TiCoNiSi2 (I-4m2), (100) surface, 3.6 Å film; DFT (PBE); theoretical VBM–CBM gap 0.0 eV
monoclinic HfSSe (#12), free-standing 2D crystal, 1-layer slab; HSE06@PBE; theoretical VBM–CBM gap 1.4 eV
tetragonal In2GaP2As (#119); HSE06 hybrid DFT; theoretical VBM–CBM gap 1.3 eV
monoclinic PbSnBr4 (#12), free-standing 2D crystal, 2 monolayers; WC; theoretical VBM–CBM gap 2.2 eV
MgTe, (11-20)-oriented film, ~9 Å thick; PW91; theoretical VBM–CBM gap 2.8 eV
monoclinic ordered CoGe0.5Si0.5(001) surface (#4), 9.1 Å thin film; DFT (PBEsol); theoretical VBM–CBM gap 0.0 eV
Bi2O2Se (I4/mmm), (101) surface, 7.5 Å film; DFT (PBE); theoretical VBM–CBM gap 1.7 eV
rock-salt CaTe(110) surface, 11.1 Å thin film; HSE06 hybrid DFT; theoretical VBM–CBM gap 2.1 eV [lab value: bulk CaTe (Fm-3m): optical gap = 4.1 eV]
Bi5SbTe3Se6, free-standing 2D crystal; DFT (PBEsol); theoretical VBM–CBM gap 0.6 eV
rutile-type ZrO2(001) surface (#136), 9.7 Å thin film; HSE06 hybrid DFT; theoretical VBM–CBM gap 5.4 eV [lab value: ZrO2 (phase not stated): band gap = 5.8 eV (gate oxide)]
monoclinic BaPbSn2F8 (#12), free-standing 2D crystal, 2 monolayers; HSE06@PBE; theoretical VBM–CBM gap 5.0 eV
Al2CS (R3m), (11-20) surface, 5.2 Å film; HSE06 hybrid DFT (remark: doubtful: the step to a band edge, which was taken from another method's bands, may not hold here); theoretical VBM–CBM gap 0.7 eV
monoclinic HfSnGeSi3N8 (#6); DFT (PBE); theoretical VBM–CBM gap 2.0 eV
orthorhombic CdZnSnO4 (#51); HSE06@PBE; theoretical VBM–CBM gap 2.1 eV
tetragonal Ga2AlPAs2(100) surface (#119), 4.0 Å thin film; HSE06@PBE; theoretical VBM–CBM gap 2.4 eV
tetragonal KInTe2 (#140); DFT (PBE); theoretical VBM–CBM gap 1.0 eV
tetragonal Hg3SeTe2(100) surface (#119), 6.8 Å thin film; r2SCAN meta-GGA; theoretical VBM–CBM gap 0.8 eV
wurtzite InN (P63mc); HSE06 hybrid DFT; theoretical VBM–CBM gap 0.7 eV [lab value: band gap = 0.7 eV (wurtzite, 298 K, approximate)]
AuAlS3 (Cc); DFT (PBEsol) (remark: doubtful: the gap is so narrow that the bands may be crossed or inverted); theoretical VBM–CBM gap 0.1 eV
trigonal SnGe2S3(11-20) surface (#156), 5.8 Å thin film; HSE06 hybrid DFT; theoretical VBM–CBM gap 0.8 eV
monoclinic ordered Mg0.5Zn0.5O (#6); DFT-LDA; theoretical VBM–CBM gap 1.6 eV [lab value: Mg0.5Zn0.5O (alloy): band gap = 4.5 eV (film, metastable solid solution)]
orthorhombic ordered Sn0.25Si0.75O2 (#71); HSE06@PBE; theoretical VBM–CBM gap 5.3 eV
monoclinic TiIrBr6 (#15); HSE06 hybrid DFT; theoretical VBM–CBM gap 2.1 eV
trigonal In2AlAs2Sb(11-20) surface (#156), 4.3 Å thin film; r2SCAN meta-GGA; theoretical VBM–CBM gap 1.8 eV
rutile (TiO2); DFT (PBE); theoretical VBM–CBM gap 1.8 eV [lab value: band gap = 3.0 eV (rutile, bulk)]
orthorhombic Hf4CN(010) surface (#65), 11.4 Å thin film; r2SCAN+rVV10; theoretical VBM–CBM gap 0.0 eV
monoclinic InAl2GaO6 (#8); HSE06@PBE; theoretical VBM–CBM gap 4.3 eV
SnGe3S2Se6, free-standing 2D crystal; HSE06 hybrid DFT; theoretical VBM–CBM gap 0.7 eV
cubic LiI; r2SCAN meta-GGA; theoretical VBM–CBM gap 5.0 eV [lab value: band gap = 6.1 eV (rock salt, mostly low-temperature values)]
orthorhombic Au2O3(010) surface (#43), 9.6 Å thin film; r2SCAN meta-GGA; theoretical VBM–CBM gap 0.4 eV
orthorhombic PtPdSi2(100) surface (#31), 10.6 Å thin film; DFT (PBEsol); theoretical VBM–CBM gap 0.0 eV
rhombohedral ordered AlP0.5As0.5 (#160); r2SCAN meta-GGA; theoretical VBM–CBM gap 1.7 eV